First-principles data

At the r2SCAN level, gallium aluminum oxide (GaAlO3) in Pm-3m shows a V/N of 9.5 Å3/atom. At the SevenNet-0 (machine-learned potential) level, LaBrCl2 in Pm (+1.5% uniaxial strain along [100]) shows a V/N of 29.2 Å3/atom. According to PBE, hafnium molybdenum nitride (HfMoN2) in P4/mmm has a V/N of 10.9 Å3/atom. At the PET-OMat-S (machine-learned potential) level, Ag2O3 (silver(III) oxide) in Pn-3m shows a V/N of 13.1 Å3/atom. In the lab, Ag2O3 (Fdd2) shows a volume of 12.36 Å³/atom (diffraction). At the MACE-MPA-0 (machine-learned potential) level, titanium aluminum carbide (TiAl3C3) in P6_3/mmc (+1% (0001) biaxial strain) shows a V/N of 11.2 Å3/atom. At the PET-OMat-S (machine-learned potential) level, Hg3 Se1 Te2 in Imm2 shows a V/N of 34.8 Å3/atom. According to EAM (force field), hexagonal close-packed ruthenium (+1% (0001) biaxial strain) has a V/N of 13.9 Å3/atom. Measurements on unstrained Ru (P63/mmc) find a volume of 13.55 Å³/atom (diffraction). According to r2SCAN, strontium platinum arsenide (SrPtAs) in P6_3/mmc has a V/N of 23.7 Å3/atom.